Computed values

formula & space group & case & theory & remark & result & measured \\
\hline
KCr₃F₉ & C2/c, No. 15 & - & r2SCAN+U & - & volume 13.0 Å³ per atom & - \\
PbGeO₄ & I4₁/a, No. 88 & - & r²SCAN & - & volume 11.3 Å³ per atom & - \\
MnPdF₆ & P3̄1c, No. 163 & - & r2SCAN+U & - & maximum local moment m_max 4.02 μB; saturation magnetization 0.00 T; energy gain of the FM state over the most stable alternative spin configuration -23 meV per magnetic atom & - \\
Bi2NBr2F & P-4m2 & - & r2SCAN+rVV10 & - & theoretical density 7.92 g/cm³; crystal binding energy relative to isolated atoms 3.10 eV per atom & - \\
iron(II) molybdate & P1̄, No. 2 & - & r2SCAN+U & - & computed band-gap energy 1.28 eV & - \\
Cs₂Mg₃SiAs₄ & C222, No. 21 & - & r²SCAN & - & total magnetic moment per atom 0.00 μB per atom & - \\
LaWO₃N & Cc, No. 9 & compare: mixture & PBEsol against the same mixture & - & formation energy with respect to competing phases (PBEsol) 72 meV/atom & - \\
Ca₂Ni₃F₁₂ & R3̄, No. 148 & - & r2SCAN+U & the magnetic order is undecided & maximum local moment m_max 1.75 μB; saturation magnetization 0.22 T; energy gain of the FM state over the most stable alternative spin configuration 0.0 meV per magnetic atom & - \\
TlAgSe & Pnma, No. 62 & - & r2SCAN+rVV10 & - & total magnetic moment per atom 0.00 μB per atom & - \\
lead hafnate & Pnma, No. 62 & - & r2SCAN+rVV10 & - & ΔE_f -2.73 eV per atom & - \\
LiCr₄O₂N₃ & R3̄m, No. 166 & - & r²SCAN & - & computed lowest direct bandgap 1.43 eV & - \\
Na₂PtH₄ & I4/mmm, No. 139 & - & r²SCAN & - & volume 12.9 Å³ per atom & volume = 13.49 Å³/atom (diffraction) \\
Cu3ScS3 & R-3 & - & r²SCAN & - & theoretical density 4.85 g/cm³; decomposition energy (negative if stable) 10 meV/atom; crystal binding energy relative to isolated atoms 4.45 eV per atom & - \\
HfMoP & P6̄2m, No. 189 & - & r²SCAN & - & bulk modulus 216 GPa & - \\
V3O5(OH) & Cm & - & r²SCAN & - & ΔE_f -2.43 eV per atom & - \\
thallium hexafluoroaluminate & Fm3̄m, No. 225 & - & HSE06 & - & computed lowest direct bandgap 4.65 eV & - \\
cesium thallium trichloride & Fm3̄m, No. 225 & - & rev-vdW-DF2 & - & theoretical density 4.28 g/cm³; decomposition energy (negative if stable) 15 meV/atom & - \\
Ti₃W₁₅In₂ & P4/mmm, No. 123 & - & r²SCAN & - & theoretical density 15.77 g/cm³; decomposition energy (negative if stable) 8 meV/atom; crystal binding energy relative to isolated atoms 6.97 eV per atom; density of states at the Fermi energy 0.46 per eV per atom & - \\
NaBa & Cmcm, No. 63 & - & PBE & - & total magnetic moment per atom 0.00 μB per atom & - \\
KCuAlF6 & P-421m & - & r²SCAN & - & maximum local moment m_max 0.71 μB; saturation magnetization 0.00 T; energy gain of the FM state over the most stable alternative spin configuration -115 meV per magnetic atom & - \\
GaAlSiO4 & P63 & - & PBE & - & ΔE_f -2.38 eV per atom & - \\
TlCuCoS2 & Cc & - & r²SCAN & - & ΔE_f -0.36 eV per atom & - \\
molybdenum disulfide & P3̄m1, No. 164 & - & PBE & - & volume 20.6 Å³ per atom & MoS2 (R3m): volume = 17.61 Å³/atom (diffraction) \\
YIrSn & P-62m & - & r2SCAN+rVV10 & - & total magnetic moment per atom 0.00 μB per atom & - \\